DFT results

DFT-PBEsol run on CoPdGe2 (Pmn2_1, No. 31) finished: calculated E_g = 0.0 eV
BLYP run on body-centered cubic rubidium finished: calculated E_g = 0.0 eV [lab value: band gap 0 eV (a metal, no gap)]
DFT-PBE run on barium tritelluride (P-42_1m, No. 113) finished: calculated E_g = 0.7 eV
vdW-DF-cx run on CuGeO2 (P4/nmm, No. 129) finished: calculated E_g = 0.0 eV
GW (G₀W₀@PBEsol) run on yttrium orthoaluminate (R32, No. 155) finished: calculated E_g = 6.2 eV
DFT-r2SCAN run on Cu2WBr6, two-dimensional structure finished: calculated E_g = 0.0 eV
GW (G₀W₀@LDA) run on CuAu-ordered Ga2PAs (P-4m2), -1% biaxial strain in the (001) plane finished: calculated E_g = 1.6 eV [lab value: unstrained GaP0.5As0.5 (alloy, F-43m): band gap 2.05 eV]
GW (G₀W₀@PBEsol) run on RbNbO3 (Amm2), on the lattice of KNbO3 finished: calculated E_g = 3.4 eV
B3LYP run on zincblende boron nitride finished: calculated E_g = 6.6 eV [lab value: band gap 6.0 eV (cubic)]
SCAN run on La2YTi3O9 (P-3m1, No. 164), P = 8 GPa finished: calculated E_g = 0.0 eV
HSE06@PBE run on BeBrCl (Ima2, No. 46), uniaxially strained by +2% along [001], zero transverse strain finished: calculated E_g = 7.0 eV
HSE06@PBE run on GaAlO3 (Cm), +3% uniaxial strain along [001], other dimensions held finished: calculated E_g = 4.7 eV [lab value: GaAlO3 (alloy, R-3c): band gap 6.45 eV (film, XPS energy-loss onset)]
DFT-r2SCAN run on ordered ScGa0.5Al0.5 (Cmmm, No. 65) finished: calculated E_g = 0.0 eV
vdW-DF-C09 run on Li2O (Pn-3m) finished: calculated E_g = 2.6 eV [lab value: Li2O (Fm-3m): optical gap 6.6 eV (optical absorption)]
DFT-HSE06 run on Cs2ScTlCl6 (Fm-3m, No. 225), (001)-plane biaxial strain: +0.8% finished: calculated E_g = 4.6 eV
DFT-r2SCAN run on MnZnOTe (P3m1, No. 156), (0001)-plane biaxial strain: +2% finished: calculated E_g = 0.0 eV
RPBE run on PbZrO3 (P4mm), -2.25% biaxial strain in the (001) plane finished: calculated E_g = 2.3 eV
DFT-PBE run on ordered CdSe0.5Te0.5 (P3m1, No. 156), (0001)-plane biaxial strain: -1.5% (remark: doubtful: the gap is so narrow that the bands may be crossed or inverted) finished: calculated E_g = 0.1 eV
DFT-PBE run on Bi2RuAlO6 (R3, No. 146), constrained to the Bi2RuFeO6 lattice finished: calculated E_g = 0.0 eV
DFT (LDA) run on HfTaN (Pm, No. 6) finished: calculated E_g = 0.0 eV
r2SCAN+D4 run on Ca2NI (R-3m, No. 166), uniaxially strained by -3% along [11-20], zero transverse strain finished: calculated E_g = 2.5 eV
PBE+D3(BJ) run on RbLiSe (F-43m) finished: calculated E_g = 2.0 eV
PBE0 run on InF3 (Pm-3m) finished: calculated E_g = 6.8 eV [lab value: InF3 (R-3c): band gap 8.2 eV]
DFT-PBE run on ordered Sn0.5Si0.25Ge0.25O2 (Imm2, No. 44) finished: calculated E_g = 1.5 eV
DFT-r2SCAN run on Sr2TiSnO6 (I4/m), at 6 GPa finished: calculated E_g = 3.8 eV
DFT (LDA) run on Pt3S4Se2 (P-3m1, No. 164), biaxially strained by +3% in the (0001) plane, cell otherwise fixed finished: calculated E_g = 0.0 eV
revTPSS run on ordered Co2Hf0.5Zr0.5Si2 (Cmmm, No. 65), shear strain of +3.6% between the [010] and [100] directions finished: calculated E_g = 0.0 eV
DFT-PBE run on Cs2InBiF6 (Fm-3m, No. 225) finished: calculated E_g = 1.5 eV
DFT-PBE run on Cu2GaAlO4 (P2/m) finished: calculated E_g = 1.4 eV [lab value: CuAl0.5Ga0.5O2 (alloy, R-3m): band gap 2.84 eV (optical absorption)]
GW (G₀W₀@PBE) run on ordered Mo0.5W0.5S0.5Se1.5 (P3m1, No. 156), [0001] axis strained uniaxially by -3% (remark: doubtful) finished: calculated E_g = 1.1 eV
RPBE run on TaAl5 (P6322) finished: calculated E_g = 0.0 eV
DFT-HSE06 run on AlBN2 (Pmma, No. 51) finished: calculated E_g = 3.6 eV